Computed values

compound, symmetry, experiment, functional, mean atomic volume [Å³/atom]
EuIrSn2, #63, -, r²SCAN, 23.2
PrPd2O4, I41/a, -, r²SCAN, 12.7
Li2SrSiO4, P3121, -, r²SCAN, 11.3
Na3Ca2TaO6, #70, "volume 12.81 Å³/atom (298 K, diffraction)", r²SCAN, 12.7
Li2CdSiS4, Pmn21, -, r²SCAN, 20.7
MgSO4 (magnesium sulphate), #62, "volume 11.30 Å³/atom (4 K, diffraction)", r²SCAN, 11.4
Tl2PtCl6 (thallium chloroplatinate), #225, volume 25.79 Å³/atom (diffraction), r2SCAN+rVV10, 25.3
NaPdZr2F11, #12, volume 14.82 Å³/atom (diffraction), r²SCAN, 15.0